| crystal | symmetry | case | method | remark | result | measured |
|---|---|---|---|---|---|---|
| MgMnO6Si2 | No. 15 | (010) surface plane, MgO2-terminated, with MnO2 beneath | r²SCAN+U | - | Δz of surface O (positive away from the slab center) 0.00 Å; Δz of surface Mg (positive away from the slab center) -0.38 Å | - |
| bixbyite indium sesquioxide | No. 206 | Ti_In–Ga_In center | HSE06 | - | (+2/+1) CTL above the VBM 0.37 eV; (+2/+1) CTL below the CBM 2.23 eV | - |
| zirconium(IV) molybdate (ZrMo2O8) | No. 12 | point defect H_i | r²SCAN+rVV10 with HSE06 band edges | further charges may be stable | (+1/0) CTL above the VBM 3.13 eV; (+1/0) CTL below the CBM 1.16 eV | - |
| Mo2O11Se2Sr | No. 2 | neutral point defect V_Se, Wyckoff 2i, x = 0.27, y = 0.77, z = 0.68, selenium-rich growth | r²SCAN+rVV10 | - | E_form 4.40 eV | - |
| Ba3Gd2O7 | I4/mmm | (105) surface, ending in BaGd2O2 over Ba | r2SCAN | - | vacuum work function 3.75 eV | - |
| Zn0.75Mg0.25TiO3 | No. 148 | random-alloy phase | HSE06 | - | calculated band gap 4.82 eV | - |
| MgZnSe2 | R3m | Se on Zn's site | HSE06 | - | (−1/−2) CTL above the VBM 2.18 eV; (−1/−2) CTL below the CBM 0.58 eV | - |
| Cu2HfSTe2 | No. 12 | point defect H_i, defect formation energy minimized over growth conditions | r²SCAN with HSE06 band edges | - | energy of formation for net charge +1 with the electron chemical potential at the VBM 1.80 eV; energy of formation for net charge 0 with the electron chemical potential at the VBM 1.97 eV; energy of formation for net charge -1 with the electron chemical potential at the VBM 2.46 eV | - |
| indium gallium zinc oxide (InGaZnO4) | No. 10 | V_In–Ga_Zn center, ordered alloy | HSE06 | Ga_Zn–v_In(+2) can rearrange into a lower defect; the host may rearrange around Ga_Zn–v_In(+2); a lower state of Ga_Zn–v_In(+2) may be missing; Ga_Zn–v_In can rearrange into a lower defect; shallow levels aren't counted | highest stable charge state 2 e | - |
| hexagonal chromium disilicide | - | point defect Ga_Si, defect formation energy minimized over growth conditions | r²SCAN with HSE06 band edges | further charges may be stable | E_form (EF at midgap) 0.12 eV | - |
| CuCrO2 | P63/mmc | - | r²SCAN+U | - | E_f -1.75 eV atom⁻¹ | CuCrO2 (delafossite 3R, R-3m): formation enthalpy = -1.738 eV/atom (powder, 298 K, third-law analysis of literature emf data with measured heat capacity) |
| Nb3Se8W | No. 8 | - | r²SCAN+rVV10 | - | single-layer thickness (outermost atoms, center to center) 3.40 Å; monolayer strain on release from the crystal 0.0 %; stacking period per layer in the parent crystal 6.45 Å; shortest interlayer contact 3.64 Å | - |
| tungsten diarsenide (WAs2) | No. 12 | (20-1) surface plane, As-terminated, with As and W beneath | r2SCAN | - | Δz of surface As (positive away from the slab center) 0.07 Å | - |
| β-gallia | - | interstitial Pd (Pd_i) diffusion, doubly positive | r2SCAN | - | migration barrier along [0 1 0] 1.15 eV; upper bound on the migration barrier in the (1 0 0) plane 1.99 eV; upper bound for the barrier height of long-range 3-D migration 2.01 eV | - |
| La3Ga5SnO14 | P321 | F on O's site, site 2d at 1/3 2/3 0.82, in the growth that favours it most | r²SCAN with HSE06 band edges | By its imaginary polar vibration the perfect crystal would distort at 0 K, and these numbers are for the undistorted form | E_form (EF at midgap) -0.11 eV | - |
| AgAs2In3Te2 | No. 115 | (101) surface plane, In-terminated, with As and Ag beneath | r²SCAN+rVV10 | - | vacuum work function 4.08 eV | - |